Simulation summary

Crystal	Theory	Polycrystalline shear modulus G [GPa]	Isotropic Young's modulus [GPa]	Isotropic transverse contraction ratio	Single-crystal elastic constant C11 [GPa]	Single-crystal elastic constant C12 [GPa]	Single-crystal elastic constant C13 [GPa]	experiment
xenotime-type lutetium phosphate	MS2	73.2	191	0.306	300	33.9	114	shear modulus 73.3 GPa (Hill average of elastic constants measured by Brillouin scattering), Young's modulus 192.1 GPa (Hill average of elastic constants measured by Brillouin scattering), Poisson's ratio 0.31 (Hill average of elastic constants measured by Brillouin scattering), C11 320 GPa (Brillouin scattering), C12 36 GPa (Brillouin scattering), C13 115 GPa (Brillouin scattering)